{"formula": "ZB InP", "case": "at 1.5 GPa", "xc": "GFN1-xTB (tight binding)", "average volume per atom [Å³ per atom]": 26.1, "expt.": "InP (F-43m) at ambient pressure: volume = 25.27 Å³/atom (diffraction)"}
{"formula": "ZnCd₂SeTe₂", "sg": "No. 119", "xc": "DFT (PBEsol)", "average volume per atom [Å³ per atom]": 30.1}
{"formula": "Nb₂TiCN₂", "sg": "No. 139", "xc": "r²SCAN+D3(BJ)+SOC", "average volume per atom [Å³ per atom]": 10.5}
{"formula": "Ag-Li compound AgLi", "sg": "No. 141", "xc": "DFT (r2SCAN)", "average volume per atom [Å³ per atom]": 16.1, "expt.": "AgLi (Pm-3m): volume = 15.90 Å³/atom (diffraction)"}
{"formula": "half-Heusler RuNbSb", "xc": "DFT (PBEsol)", "average volume per atom [Å³ per atom]": 19.1}
{"formula": "Hf-Mo compound HfMo₂", "sg": "No. 227", "xc": "DFT (r2SCAN)", "average volume per atom [Å³ per atom]": 17.9, "expt.": "volume = 17.93 Å³/atom (diffraction)"}
{"formula": "RuMo", "sg": "R-3m", "xc": "DFT (r2SCAN)", "average volume per atom [Å³ per atom]": 14.6}
{"formula": "SiC", "sg": "P3m1", "xc": "DFT (PBE)", "average volume per atom [Å³ per atom]": 10.9, "expt.": "SiC (R3m): volume = 10.35 Å³/atom (diffraction)"}
{"formula": "wurtzite AlN", "sg": "No. 186", "case": "at 2 GPa", "xc": "PET-OMat-S (machine-learned potential)", "average volume per atom [Å³ per atom]": 10.5, "expt.": "AlN (P63mc) at ambient pressure: volume = 10.43 Å³/atom (diffraction)"}
{"formula": "rock-salt RbF", "sg": "Fm-3m", "xc": "DFT (PBEsol)", "average volume per atom [Å³ per atom]": 22.1, "expt.": "volume = 22.43 Å³/atom (diffraction)"}
{"formula": "scandium gallium nitride (ScGaN₂)", "sg": "No. 156", "case": "+2% biaxial strain in the (0001) plane", "xc": "MACE-MPA-0 (machine-learned potential)", "average volume per atom [Å³ per atom]": 13.4}
{"formula": "tantalum zirconium niobium nitride (TaZr₂NbN₄)", "sg": "No. 187", "xc": "DFT-LDA", "average volume per atom [Å³ per atom]": 10.8}
{"formula": "Hf-Ni compound Hf₂Ni", "sg": "No. 140", "xc": "PET-OMat-S (machine-learned potential)", "average volume per atom [Å³ per atom]": 17.8, "expt.": "volume = 17.95 Å³/atom (diffraction)"}
{"formula": "In4SbAs3", "sg": "P-43m", "xc": "DFT (PBE)", "average volume per atom [Å³ per atom]": 31.3}
{"formula": "zincblende BSb", "xc": "DFT (PBE)", "average volume per atom [Å³ per atom]": 18.3}
{"formula": "ZnCdTe2", "sg": "P-4m2", "xc": "DFT (PBEsol)", "average volume per atom [Å³ per atom]": 31.0}
{"formula": "B1 HfN", "xc": "DFT-LDA", "average volume per atom [Å³ per atom]": 11.1, "expt.": "volume = 11.53 Å³/atom (diffraction)"}
{"formula": "yttrium aluminum nitride (YAlN₂)", "sg": "No. 156", "xc": "DFT (PBEsol)", "average volume per atom [Å³ per atom]": 14.1}
{"formula": "fluorite-type LaH₂", "sg": "No. 225", "case": "-0.5% biaxial strain in the (001) plane", "xc": "DFT (r2SCAN)", "average volume per atom [Å³ per atom]": 15.1, "expt.": "unstrained LaH2 (Fm-3m): volume = 15.17 Å³/atom (diffraction)"}
{"formula": "zincblende BeTe", "xc": "DFT (r2SCAN)", "average volume per atom [Å³ per atom]": 22.7}
{"formula": "Zn₂STe", "sg": "No. 156", "case": "-1% biaxial strain in the (0001) plane", "xc": "DFT (PBE)", "average volume per atom [Å³ per atom]": 24.2}
{"formula": "AlB2-type ZrB₂", "xc": "RPBE", "average volume per atom [Å³ per atom]": 10.4, "expt.": "volume = 10.18 Å³/atom (diffraction)"}
{"formula": "scandium aluminum nitride (ScAlN₂)", "sg": "No. 156", "case": "-1.2% biaxial strain in the (0001) plane", "xc": "DFT-LDA", "average volume per atom [Å³ per atom]": 11.8}
{"formula": "RbCsO₆Br₂", "sg": "No. 160", "xc": "WC", "average volume per atom [Å³ per atom]": 17.8}